When Ru_Rh in O4RhScZn [Imma, #74] (on 1 of 4 sublattice sites) is calculated with LDA, the net spin magnetization integrated over the cell is 1 μB and the maximum site-projected spin moment is 0.664 μB. We ran r2SCAN on the (11-20) surface of Cs4ZnAs2 [R-3m] (6.2 Å film) and found that its ionization potential is 1.61 eV. When CuHf4Zn [P4/mcc, #124] is calculated with BLYP, the near-Fermi-level density of states (DOS, window half-width ≈ 0.4 eV) is 1.148 states/eV per atom. We ran r2SCAN on Co_Si^× (site 1 of 3) in Co8Mn3Si5 [Pm-3m, #221] (32 atoms per supercell, pure elements as reference) and found that its E_form is 0.70 eV. We ran r2SCAN on a (10-10) film of TiCr2 (about 8 Å thick) and found that its theoretical Eg is 0.00 eV. We ran HSE06 on a slab model of the (10-10) surface of BaGa5 (thickness of about 8 Å, with substitution of the outermost Ga by Au) and found that its theoretical Eg is 0.00 eV. We ran MVS on Zn_Ni (site 2 of 5) in Ga3Ni12V [P4/mmm, #123] (doped with 8.33% zinc) and found that its near-Fermi-level density of states (DOS, window half-width ≈ 0.4 eV) is 0.569 states/eV per atom, its net spin magnetization integrated over the cell is 0.015 μB and its maximum site-projected spin moment is 0.135 μB. When RuPb2 [I4/mcm] is calculated with PBEsol, the near-Fermi-level density of states (DOS, window half-width ≈ 0.4 eV) is 0.871 states/eV per atom, the G_VRH is 46.68 GPa, the isotropic Young's modulus in the Voigt–Reuss–Hill (VRH) scheme is 122.3 GPa, the C11 is 176.3 GPa, the C12 is 66.91 GPa and the C13 is 80.11 GPa. We ran vdW-DF2 on v_Sc^× (site 2 of 2) in Sc6Se5Zn [C2/m, #12] (36 atoms per supercell, pure elements as reference) (remark: doubtful: it includes the strain energy of another functional's geometry) and found that its E_form is 0.74 eV. When Ag2Sr5Zn [Fmmm, #69] is calculated with HSE06, the near-Fermi-level density of states (DOS, window half-width ≈ 0.4 eV) is 0.658 states/eV per atom. When v_Ni^× (site 3 of 3) in Al6Ni5Pt [Cmmm, #65] (36 atoms per supercell, pure elements as reference) is calculated with PET-OMat-S (machine-learned potential), the E_form is 0.94 eV. We ran vdW-DF3-opt1 on the (100) surface of PtAg3 [I4/mmm] (6.1 Å film) (remark: doubtful: it includes the strain energy of another functional's geometry) and found that its γ_surf is 1.45 J m-2. We ran PBEsol on the IrTe6V2(0 1 0) surface [C2/m, #12] (5.9 Å thin film) and found that its near-Fermi-level density of states (DOS, window half-width ≈ 0.2 eV) is 0.639 states/eV per atom and its maximum site-projected spin moment is 0.000 μB. When Ge13Si [R3, #146] is calculated with r²SCAN+D3(BJ)-ATM, the theoretical maximum gap around the Fermi energy is 0.564 eV and the theoretical electronic gap between occupied and empty levels is 0.564 eV. When Ge_As (site 6 of 6) in Al7As6P [Cm, #8] (on 1 of 18 sublattice sites) is calculated with r²SCAN+SOC, the substitution energy is 2.26 eV. We ran r2SCAN on v_Mg^× (3-fold site) in Al2CaMg2N4 [Cm, #8] (27 atoms per supercell, pure elements as reference) and found that its E_form is 5.36 eV. When Ge2InNaO6 (C2/c) is measured, a = 10.222, b = 9.181, c = 5.593 Å (single crystal, 293 K, single-crystal X-ray diffraction, on the paper's own axes). When clinopyroxene Ge2InNaO6 is calculated with HSE06, the cell parameter a is 10.27 Å, the length of lattice vector b is 9.210 Å and the c is 5.617 Å. When Hf_Ti (next to 12 Mn and 4 Ti) in GaMn8Ti3 [P3m1, #156] (on 1 of 9 sublattice sites) is calculated with MS-B86bl, the near-Fermi-level density of states (DOS, window half-width ≈ 0.4 eV) is 1.068 states/eV per atom. When Sn_Si in Al4LaPd2Si [P4/nmm, #129] (on 1 of 4 sublattice sites) is calculated with r2SCAN, the cell parameter a is 6.022 Å, the c is 8.325 Å, the average distance from the dopant site to its 5 nearest neighbors is 2.762 Å and the per-atom volume change ΔV/V0 is 1.982 %. When As_Pd in Pd2Ta [Immm, #71] (on 1 of 18 sublattice sites) is calculated with optB88-vdW (remark: doubtful: it includes the strain energy of another functional's geometry), the substitution energy is 0.82 eV. When the (001) surface of Rh2Ni3 [Immm] (6.4 Å film) is calculated with PBEsol, the γ_surf is 2.52 J m-2. When LaRhPdGa2 [P4/nmm] is calculated with PBEsol, the volume is 18.7 Å^3/atom. We ran r2SCAN on Co_Ni in Ni2SnU2 [P4/mbm, #127] (doped with 25% cobalt) (remark: doubtful) and found that its near-Fermi-level density of states (DOS, window half-width ≈ 0.4 eV) is 1.294 states/eV per atom, its spin polarization near the Fermi level is 33.99 %, its net spin magnetization integrated over the cell is 3.508 μB and its maximum site-projected spin moment is 1.122 μB. We ran r2SCAN on S_O (site 3 of 4) in CuO7Rb4Si2 [P-1, #2] (on 1 of 14 sublattice sites) and found that its net spin magnetization integrated over the cell is 2 μB and its maximum site-projected spin moment is 0.618 μB. Measurements on undoped PtS (P42/mmc) find an optical gap of 0.8 eV (300 K, direct). We ran DD-r²SCANH on Mg_Pt in PtS [P42/mmc, #131] (doped with 12.5% magnesium) and found that its theoretical maximum gap around the Fermi energy is 1.095 eV and its theoretical electronic gap between occupied and empty levels is 1.095 eV. When the (010) surface of IrTe5 [C2/m] (4.1 Å film) is calculated with HSE06 (remark: doubtful), the near-Fermi-level density of states (DOS, window half-width ≈ 0.2 eV) is 0.250 states/eV per atom. When Al substituting for Cu in Pt7Cu [Fm-3m] (1 in 4) is calculated with HISS, the near-Fermi-level density of states (DOS, window half-width ≈ 0.4 eV) is 0.729 states/eV per atom. We ran HSE06 on Ti3Nb2Al2 [R-3m] and found that its near-Fermi-level density of states (DOS, window half-width ≈ 0.4 eV) is 0.787 states/eV per atom. When the (11-20) surface of InSnI3 [R-3] (8.0 Å film) is calculated with EV93, the ionization potential is 5.04 eV. When Se substituting for Te in Cu2HgSnTe4 [I-42m] (1 in 16) is calculated with optB88-vdW (remark: doubtful: it includes the strain energy of another functional's geometry), the substitution energy is -0.21 eV. When Co2MgSi [Immm, #71] is calculated with PBEsol, the near-Fermi-level density of states (DOS, window half-width ≈ 0.4 eV) is 0.546 states/eV per atom, the G_VRH is 99.99 GPa, the isotropic Young's modulus in the Voigt–Reuss–Hill (VRH) scheme is 253.8 GPa, the C11 is 297.2 GPa, the C12 is 126.4 GPa and the C44 is 110.9 GPa. We ran PET-OMAD-S (machine-learned potential) on IrLaZn [Pnma, #62] and found that its formation enthalpy is -0.62 eV/atom.